formula; symmetry; system; functional; shear modulus [GPa]; Young's modulus [GPa]; observed
CrB-type TaB; -; -; PBE; 214; 514; -
CaGaSi; P-6m2; -; r²SCAN; 46; 111; -
V2BeP; P2_1/m; -; r²SCAN; 140; 342; -
BeB2; P63/mmc; -; PBE; 185; 433; BeB2 (P6/mmm): shear modulus 154 GPa (ceramic, contains a small amount of Be2B, sample density 2.25 g/cm3)
Li2Be3GeN4; C2/m; -; r²SCAN; 83; 203; -
K2CuNbSe4; Fddd; -; r²SCAN+rVV10; 9; 24; -
YbLuGa4Al2; P4/mmm; -; r²SCAN; 61.6; 146; -
Cs3Rb4K2As3; P-3m1; -; r²SCAN+rVV10; 9; 23; -
CaCO3; C2/c; -; r²SCAN; 31; 82; "CaCO3 (R-3c): shear modulus 32 GPa (295 K, Voigt-Reuss-Hill average of measured elastic constants); CaCO3 (calcite, R-3c): Young's modulus 84.3 GPa"
ZrIrSi; Pnma; -; r²SCAN; 120; 303; -
Gd2LuPt2; C2/m; -; r²SCAN; 29; 77; -
YPt2B2; C2/c; ISPIN = 1; PBE; 59; 158; -
HfCo2Si2; I4/mmm; -; r²SCAN; 123; 308; -
ZrNbF6; Fm-3m; -; PBE; 24; 65; -
Ca6GaSiN2; Fm-3m; -; r²SCAN; 48; 113; -
Co2TeSe3; Pc; -; r²SCAN; 49; 124; -
ErIr2Si; I4_1/amd; ISPIN = 1; PBE; 63; 170; -
Ba2BiRhN2; Cmmm; ISPIN = 1; r²SCAN+rVV10; 26.6; 68.7; -
NaHSe; P3_112; -; r²SCAN; 5.8; 15; -
LiEuSb; P6_3/mmc; -; r²SCAN+rVV10; 33.5; 78; -
HfSiS; P4/nmm; ISPIN = 1; r²SCAN; 99; 240; -
LiBO2; P21; -; r²SCAN; 32; 82; -
PtSi2O6; P-1; -; r²SCAN+rVV10; 26.9; 72.6; -
PbB6; Pm-3m; -; r²SCAN; 94; 234; -